Computed values

Calculations on orthorhombic CsTmZnTe3 (Cmcm) with r2SCAN0 (remark: 4f levels left out) yield a computed band gap of 3.05 eV.

Calculations on α-Hf with r2SCAN, Reuss's bound at 300 K yield a B_0 of 109 GPa. Experimentally, it has a bulk modulus of 109 GPa (300 K).

Calculations on kesterite Cu2ZnSnS4 with r2SCANh yield a ΔE_f of -0.61 eV atom⁻¹. In experiments on it, the formation enthalpy is -467.6 kJ/mol.

Calculations on chalcopyrite AgInS2 (I-42d) with BEEF-vdW yield a length of lattice vector a of 6.009 Å and a cell parameter along the c axis of 11.501 Å. Experiment gives it a = 5.82 Å (chalcopyrite, 300 K).